Simulation summary

FGeSr (R-3m, no. 166) by PET-MAD-S 1.6 (machine-learned potential) => atomic volume 20.8 Å3/atom
Cl2IKLi2 (I-42m, no. 121) by DFT-HSE06 => calculated minimum direct energy gap 5.649 eV
YFeIn (C2/m), at 2 GPa by DFT-PBEsol => DOS near EF (about ±0.2 eV) 0.741 states/eV per atom, spin polarisation near the Fermi level 23.49 %, maximum site-projected spin moment 0.571 Bohr magnetons
As4B3Ga3Sb2 (P3m1, no. 156) by HSEsol => calculated minimum direct energy gap 0.555 eV
Co2Si6Ti (P-3m1, no. 164), (11-20) plane strained biaxially by -2% by BLYP => DOS near EF (about ±0.2 eV) 0.368 states/eV per atom
Al2GaO6Sc (P-3m1, no. 164) by SevenNet-l3i5+D3(BJ) (machine-learned potential) => arithmetic mean of the Voigt and Reuss shear moduli 96.26 GPa, polycrystalline Young's modulus (Hill) 250.2 GPa, elastic stiffness c11 332.1 GPa, elastic stiffness c12 183.0 GPa, elastic stiffness c13 130.7 GPa, elastic stiffness c33 327.3 GPa
Sn2VW5 (P-4m2, no. 115) by DFT-PBEsol => ΔHf 0.21 eV per atom
indium β-alumina (Al11InO17), (10-10) plane strained biaxially by -1% by DFT-PBEsol => atomic volume 10.6 Å3/atom
C6Cl4O2 (P2_1/c, no. 14), external pressure of 3 GPa by vdW-DF-C09 => atomic volume 13.6 Å3/atom [measured: C6Cl4O2 (P21/c) at ambient pressure: volume 17.01 Å³/atom (100 K, diffraction)]
BaC6Ta4 (P4/mmm, no. 123), +1% strain applied along the [110] axis by DFT-r2SCAN => atomic volume 15.2 Å3/atom
AsMnMo (P-43m, no. 215) by SG4 => calculated bandgap energy 0.00 eV
Al2CoNi3 (P4mm, no. 99) by MACE-MPA-0 (machine-learned potential) => lowest Γ-point phonon frequency excluding acoustic modes (imaginary reported as negative) 121.8 cm^-1
FeCoAl2 (P4/mmm) by DFT-r2SCAN (remark: doubtful) => atomic volume 11.6 Å3/atom
B2GaMn5 (I4/mcm, no. 140) by SevenNet-0 (machine-learned potential) => arithmetic mean of the Voigt and Reuss shear moduli 54.15 GPa, polycrystalline Young's modulus (Hill) 147.1 GPa, elastic stiffness c11 255.6 GPa, elastic stiffness c12 175.2 GPa, elastic stiffness c13 133.0 GPa, elastic stiffness c33 199.6 GPa
C4H7BrClNS2 (Cc, no. 9), external pressure of 2 GPa by HSE06+D3 => d_max from H to its first coordination shell 1.093 Å, volume change -11.29 %
Pb2CdSnS4 (P4mm) by PET-OMat-S (machine-learned potential) => lowest Γ-point phonon frequency excluding acoustic modes (imaginary reported as negative) -64.79 cm^-1
UPTe (P4/nmm) by PBEsol+U => DOS near EF (about ±0.2 eV) 0.330 states/eV per atom, spin polarisation near the Fermi level 19.19 %, maximum site-projected spin moment 2.096 Bohr magnetons [measured: UPTe (UGeTe type, I4/mmm): ordered moment 1.4 μB (for U)]
Mo3Se4Te4V (Pm, no. 6) by OFR2 => DOS near EF (about ±0.4 eV) 0.383 states/eV per atom
AlCFe2Pt (P4/mmm, no. 123) by DFT-HSE06 (remark: doubtful) => atomic volume 12.4 Å3/atom
Mo3Nb3W2 (Immm, no. 71), (001) plane strained biaxially by +1% by DFT-r2SCAN => atomic volume 16.7 Å3/atom
C2N2TaW3 (Cm, no. 8), -0.8% strain applied along the [001] axis by optB88-vdW => calculated bandgap energy 0.00 eV
Sc4IrCu2Zn (R-3m) by DFT-PBEsol => DOS near EF (about ±0.2 eV) 0.681 states/eV per atom
Al3GeSc2Si (P-1, no. 2) by DFT-HSE06 => calculated bandgap energy 0.00 eV
HgSe (mercury selenide) (R3m, no. 160), using the CdSe cell parameters by PET-MAD-S 1.6 (machine-learned potential) => bulk modulus B0 54 GPa [measured: unstrained HgSe (F-43m): bulk modulus 53.8 GPa]